DFT results

Calculations on NaTlO2 [R-3m, No. 166] (at p = 3 GPa) with GGA-PBEsol yield a lowest ω_opt(Γ) (< 0 if imaginary) of 147.0 cm⁻¹, a Tr(κL)/3 at 300 K of 6.503 W/mK, a κL perpendicular to c at 300 K of 7.482 W/mK, a c-axis lattice thermal conductivity at 300 K of 4.543 W/mK and an isotopically pure lattice thermal conductivity κ_pure at 300 K, averaged over x, y and z of 6.512 W/mK.
Calculations on CaAl2Si2-type BaCd2As2 [P-3m1] with HSE06@PBE yield a calculated electronic band gap of 0.93 eV. Experiment gives it a band gap of 0.73 eV (powder, photoluminescence).
With optB88-vdW, we obtain for Rb2IBr [P4/mmm] a mixing energy relative to RbI and RbBr in the Fm-3m structure of 18.48 meV atom⁻¹.
Calculations on β-silicon carbide with GGA-PBEsol yield a lattice constant a of 4.364 angstrom, a density of 3.203 g cm⁻³, an average nearest-neighbor distance ⟨dNN⟩ of 1.890 angstrom, a shortest center-to-vertex distance in the C coordination polyhedron of 1.890 angstrom and a maximum distance from C to its first-shell neighbors of 1.890 angstrom. In the lab, it shows a = 4.348 Å (β (sphalerite), 298 K) and a density of 3.211 g/cm³ (3C).
Calculations on MgTi3B8 [P6/mmm, No. 191] with GGA-PBEsol yield an atomic volume of 8.6 Å³/atom.
With r²SCAN, we obtain for cesium auride [Pm-3m, No. 221] a Hill-averaged Poisson ratio of 0.256, a longitudinal wave velocity of the polycrystalline aggregate of 1.882 km s⁻¹, an isotropic aggregate VS of 1.078 km s⁻¹ and a θD^el of 105.0 K. In experiments on CsAu (Pm-3m), the Debye temperature is 72 K (CsCl type, 4.2 K, from recoil-free fraction relative to metallic Au, at 1 bar, 197Au Mössbauer spectroscopy).
Calculations on B2 ScAg [Pm-3m] (at 10 GPa) with revPBE yield an electronic DOS in a window of about ±0.2 eV centered on the Fermi energy of 0.810 states/eV per atom, an average Fermi velocity of 4.538 10⁵ m/s, a free-carrier plasma energy averaged over all directions of 5.270 eV and a product of resistivity and electron mean free path, averaged over directions of 9.411 10⁻¹⁶ Ω m².
With r²SCAN, we obtain for Hf2Ir [I4/mcm] a formation energy of -0.75 eV per atom.
With GGA-PBEsol, we obtain for CoNiSn2 [P4/mmm, No. 123] a lowest ω_opt(Γ) (< 0 if imaginary) of 65.68 cm⁻¹.
Calculations on zinc-blende aluminum phosphide (biaxially strained by +2% in the (001) plane) with PBE0 yield a calculated minimum direct energy gap of 4.618 eV. Measurements on unstrained AlP (zincblende, F-43m) find a smallest direct gap of 3.63 eV (4 K, optical).
Calculations on Al2La [Fd-3m, No. 227] (at the lattice parameters of Mg2La) with GGA-PBEsol yield an electronic DOS in a window of about ±0.2 eV centered on the Fermi energy of 0.776 states/eV per atom.
With GGA-PBEsol, we obtain for Pt2Ga3 [P-3m1, No. 164] a lattice constant a of 4.243 angstrom, a lattice constant c of 5.219 angstrom, a density of 12.23 g cm⁻³, an average nearest-neighbor distance ⟨dNN⟩ of 2.524 angstrom, a shortest center-to-vertex distance in the Ga coordination polyhedron of 2.507 angstrom and a maximum distance from Ga to its first-shell neighbors of 3.078 angstrom. Experimentally, it has a = 4.22, c = 5.17 Å (D5_13).